{"compound": "In1 N3 Sc1 Y1", "system": "(010)-oriented film, ~7 Å thick, indexed on the ordered crystal's axes, outermost Y replaced by Lu", "method": "HSE06", "E_vac − E_CBM [eV]": 2.38}
{"compound": "CuPt-ordered InGaAs2", "space_group": "R3m", "system": "(11-20) surface, 4.2 Å film", "method": "LDA", "E_vac − E_CBM [eV]": 3.82}
{"compound": "Bi1 Na1 S2", "space_group": "Fdd2, #43", "system": "(010)-oriented surface, 8.7 Å thick film", "method": "PBE", "E_vac − E_CBM [eV]": 3.90}
{"compound": "C4 Si3 Sn1", "space_group": "P3m1, #156", "system": "(11-20)-oriented surface, 6.4 Å thick film", "method": "PBEsol", "E_vac − E_CBM [eV]": 4.56}
{"compound": "O5 Ta2", "space_group": "Cmmm, #65", "system": "(010)-oriented surface, 6.5 Å thick film", "expt.": "O5 Ta2 (phase not stated): electron affinity 3.3 eV", "method": "PBEsol", "E_vac − E_CBM [eV]": 3.77}
{"compound": "rock-salt BaO", "system": "(110)-oriented surface, 6.0 Å thick film", "expt.": "BaO (Fm-3m): electron affinity 1 eV (single crystal, approximate value, optical)", "method": "PBEsol", "E_vac − E_CBM [eV]": 1.65}
{"compound": "orthorhombic GeSe", "system": "atomically thin sheet, layer count 1", "expt.": "GeSe (Pnma): electron affinity 4.27 eV (ionisation energy less the band gap)", "method": "LDA", "E_vac − E_CBM [eV]": 3.59}
{"compound": "As2Se3", "space_group": "P21/c", "system": "sheet, 1 layer", "method": "HSE06", "E_vac − E_CBM [eV]": 3.55}
{"compound": "1T-HfS2", "space_group": "P-3m1", "system": "sheet, 1 layer", "method": "r²SCAN+rVV10", "E_vac − E_CBM [eV]": 5.13}
{"compound": "rock-salt ZnO", "space_group": "Fm-3m", "system": "(001) surface, 12.8 Å film", "expt.": "ZnO (P63mc): electron affinity 4.5 eV", "method": "PBE", "E_vac − E_CBM [eV]": 4.59}
{"compound": "2H-Ge", "system": "(10-10)-oriented surface, slab thickness 6.9 Å, H-passivated", "method": "WC", "E_vac − E_CBM [eV]": 3.34}
{"compound": "alpha-quartz GeO₂", "space_group": "P3₂21, #154", "system": "(0001)-oriented surface, 9.6 Å thick film", "method": "HSE06@PBE", "E_vac − E_CBM [eV]": 4.36}
{"compound": "MgCoO2", "space_group": "Pmn21", "system": "(100) surface, 4.9 Å film", "method": "PBE+U", "remark": "not the ground state", "E_vac − E_CBM [eV]": 3.22}
{"compound": "Ge4 Se1 Sn1 Te4", "space_group": "R3m, #160", "system": "(11-20)-oriented surface, 8.4 Å thick film", "method": "HSE06", "E_vac − E_CBM [eV]": 3.89}
{"compound": "Bi2Sb4Se6Te3", "system": "sheet", "method": "LDA", "E_vac − E_CBM [eV]": 5.17}
{"compound": "Al2TeS", "system": "sheet", "method": "LDA", "remark": "doubtful", "E_vac − E_CBM [eV]": 3.81}
{"compound": "C2Si", "space_group": "P3m1", "system": "(11-20) surface, 5.9 Å film", "method": "HSE03", "E_vac − E_CBM [eV]": 4.56}
{"compound": "Ca1 Cl2", "space_group": "R-3m, #166", "system": "atomically thin sheet, 3 layers thick", "method": "HSE06@PBE", "E_vac − E_CBM [eV]": 1.81}
{"compound": "Ba2SnO4", "system": "(001) film, about 13 Å thick, with Pb for the outermost Ba", "method": "HSE06", "E_vac − E_CBM [eV]": 2.38}
{"compound": "BP", "system": "neutral B-on-P antisite in a sheet, 32-atom cell", "method": "PBE", "E_vac − E_CBM [eV]": 5.22}
{"compound": "2H-MoTe₂", "system": "atomically thin sheet, layer count 1", "expt.": "MoTe2 (P63/mmc): electron affinity 4.14 eV (film, 5.6 nm, UPS valence edge combined with the Tauc gap)", "method": "LDA", "E_vac − E_CBM [eV]": 3.91}
{"compound": "Sr2NF", "space_group": "R-3m", "system": "(11-20) surface, 7.6 Å film", "method": "PBE", "E_vac − E_CBM [eV]": 1.86}
{"compound": "Ga1 In1 P2", "space_group": "P3m1, #156", "system": "(11-20)-oriented surface, 6.0 Å thick film", "method": "HSE06@PBE", "E_vac − E_CBM [eV]": 4.22}
{"compound": "Al1 Ga4 P5", "system": "(100)-oriented film, ~9 Å thick ({310} of the parent cubic lattice), outermost Ga replaced by In", "method": "PBE+D3", "E_vac − E_CBM [eV]": 3.12}
{"compound": "O4 Si1 Sn1", "system": "(010)-oriented film, ~9 Å thick ({100} of the parent tetragonal lattice), outermost O replaced by Se", "method": "PW91", "E_vac − E_CBM [eV]": 4.79}
{"compound": "Ge1 Te1", "system": "(11-20)-oriented film, ~8 Å thick, outermost Ge replaced by Sn", "method": "HSE06", "remark": "doubtful: the step to a band edge, which was taken from another method's bands, may not hold here", "E_vac − E_CBM [eV]": 3.65}
{"compound": "Mo1 S6 W2", "system": "atomically thin sheet", "method": "PBEsol", "E_vac − E_CBM [eV]": 3.97}
{"compound": "In5P2AsSb2", "space_group": "R3m", "system": "(11-20) surface, 4.4 Å film", "method": "HSEsol", "E_vac − E_CBM [eV]": 3.47}
{"compound": "As1 Ga2 In1 P2", "space_group": "Imm2, #44", "system": "(010)-oriented surface, 4.0 Å thick film", "method": "PBEsol+D3(BJ)", "E_vac − E_CBM [eV]": 3.77}
{"compound": "Ge1 N4 Si2", "space_group": "P2₁/m, #11", "system": "(010)-oriented surface, 4.5 Å thick film", "method": "PBE0@PBE", "E_vac − E_CBM [eV]": 4.64}
{"compound": "InGaS2", "space_group": "R3m", "system": "sheet, 2 layers", "method": "revPBE+D3(BJ)", "remark": "doubtful", "E_vac − E_CBM [eV]": 4.66}
{"compound": "H1 La1 S1", "space_group": "P4/nmm, #129", "system": "(100)-oriented surface, 16.3 Å thick film", "method": "r2SCAN", "E_vac − E_CBM [eV]": 3.01}